Simulation summary

crystal; symmetry; functional; remark; result; expt.
GaAl3N4; #186; hybrid DFT (HSE06); -; "calculated least direct gap 4.95 eV; calculated band gap with spin-orbit coupling 4.95 eV; density 4.04 g/cm³; energy above competing phases 3 meV/atom"; "Al0.75Ga0.25N (alloy, wurtzite, P63mc): band gap 5.25 eV (film, 300 K, deep-UV photoluminescence); GaAl3N4 (alloy, P63mc): band gap 5.2 eV (film, doped, 295 K, photoluminescence)"
SbSiTe3; #12; HSE06+D3; -; "calculated least direct gap 0.85 eV; density 5.84 g/cm³; energy above competing phases 6 meV/atom"; SbSiTe3 (R-3): band gap 0.6 eV (powder, optical absorption edge)
BeAl2O4; #62; hybrid DFT (HSE06); -; calculated least direct gap 8.33 eV; band gap 9.0 eV (single crystal, 300 K, estimate from VUV reflection and luminescence excitation spectra)
ZnBeS2; #122; hybrid DFT (HSE06); -; "calculated least direct gap 4.14 eV; density 3.41 g/cm³; energy above competing phases 18 meV/atom"; -
vacancy-ordered double perovskite Cs2PtI6; -; hybrid DFT (HSE06); -; calculated least direct gap 1.18 eV; optical gap 1.3 eV (powder, UV-vis-NIR with integrating sphere)
GdLuO3; #161; hybrid DFT (HSE06); -; "calculated least direct gap 5.81 eV; calculated band gap with spin-orbit coupling 5.55 eV"; -
Na2InRhS4; #166; r²SCANh; -; "calculated least direct gap 2.37 eV; density 4.27 g/cm³; energy above competing phases 22 meV/atom"; -
MoSeS; P63mc; HSE06+D3; -; "calculated least direct gap 2.15 eV; calculated band gap with spin-orbit coupling 1.09 eV; density 6.49 g/cm³; energy above competing phases 5 meV/atom"; MoSeS (P3m1): band gap 1.96 eV (film, 1 layer, 13 K, scanning tunnelling spectroscopy)
Be2TaBO6; #72; hybrid DFT (HSE06); -; calculated least direct gap 4.94 eV; -
Sr3Cd3Sb4; #220; hybrid DFT (HSE06); -; calculated least direct gap 1.13 eV; -
Dy3Au3Sb4; #220; hybrid DFT (HSE06); 4f levels left out; "calculated least direct gap 1.13 eV; calculated band gap with spin-orbit coupling 0.86 eV"; -
Al2SiTe; #122; HSE06+D3; -; "calculated least direct gap 1.51 eV; calculated band gap with spin-orbit coupling 1.39 eV; density 3.43 g/cm³; energy above competing phases 70 meV/atom"; -